Calculated properties

Crystal  Space group  System  Method  Remark  Result  lab value
Ba$_{4}$CoNi$_{3}$Ga$_{8}$  Cm, No. 8  -  r2SCAN  -  N(E) within ~0.4 eV of E$_{F}$ 0.607 states/eV per atom  -
Fe$_{6}$AlGe$_{2}$  P$\bar{6}$2m, No. 189  -  r2SCAN  doubtful  mean atomic volume 12.6 Å3/atom  -
Ta$_{3}$Nb$_{3}$W$_{4}$Mo$_{4}$  Cmmm, No. 65  -  r2SCAN  -  cell parameter a 4.589 Å; lattice constant b 31.64 Å; unit-cell parameter c 3.202 Å; mass density 13.86 g/cm³; average nearest-neighbor distance ⟨d$_{NN}$⟩ 2.727 Å  -
CSe2  P42/mnm  at 2 GPa  B3LYP  -  calculated lowest direct band-gap energy E$_{dir}$ 2.727 eV  -
LuBiO4  P21/c  +1% uniaxial strain along [001]  PET-MAD-S 1.6 (machine-learned potential)  -  elastic strain energy 0.764 meV per atom; uniaxial stress σ (positive in tension) 1.814 GPa  -
C3H5N9  P-1  -3% biaxial strain in the (001) plane  HSE06+D3  -  cell parameter a 4.741 Å; lattice constant b 5.703 Å; unit-cell parameter c 12.47 Å; mass density 1.717 g/cm³; average nearest-neighbor distance ⟨d$_{NN}$⟩ 1.186 Å; distance from nitrogen to the closest atom in its first coordination shell 1.018 Å  -
La$_{3}$Cu$_{2}$  I4/mmm, No. 139  -  PBEsol  -  wavenumber of the lowest-lying optical phonon at the Brillouin zone centre (negative if imaginary) 52.95 cm-1  -
PuTl3  Pm-3m  -  TM  -  magnetic moment per atom 0.00 μB per atom  -
Cs$_{4}$Ca$_{4}$AsPSb$_{2}$  Ama2, No. 40  -  r2SCAN  -  mean atomic volume 40.1 Å3/atom  -
CO$_{2}$  C2/c, No. 15  P = 1.5 GPa  EV93  -  calculated energy gap 7.13 eV  -
MgCdCu4P4  C2/m  -  MACE-MPA-0 (machine-learned potential)  -  formation energy from the elements -0.09 eV atom⁻¹  -
FeNi2Ga  P4/mmm  at 2.5 GPa  HSEsol  -  magnetic moment per atom 0.99 μB per atom  FeNi2Ga (orthorhombic martensite) at ambient pressure: saturation moment per atom 0.792 μB (5 K)
ScCu$_{2}$Zn  Pm$\bar{3}$m, No. 221  -  PET-OMAD-S (machine-learned potential)  -  Hill shear modulus 36.76 GPa; VRH-averaged elastic modulus E 98.68 GPa; highest Γ-point phonon frequency of the simulation cell 272.1 cm-1; total energy with respect to the Fm$\bar{3}$m-ordered phase 67.06 meV per atom; isotropic Poisson ratio (VRH) 0.342; longitudinal wave velocity of the polycrystalline aggregate 4.722 km/s  -
LaTiNO2  Pmma  -  r2SCAN  -  cell parameter a 5.621 Å; lattice constant b 3.854 Å; unit-cell parameter c 5.682 Å; mass density 6.279 g/cm³; average nearest-neighbor distance ⟨d$_{NN}$⟩ 2.082 Å  -
W$_{4}$CoAl$_{3}$  Cm, No. 8  -  HSE06  -  magnetic moment per atom 0.27 μB per atom  -
Sr$_{2}$LuRuO$_{6}$  P4/mmm, No. 123  -  PBEsol  not the ground state  mean atomic volume 13.5 Å3/atom  Sr2LuRuO6 (P21/c): volume 13.36 Å³/atom (diffraction)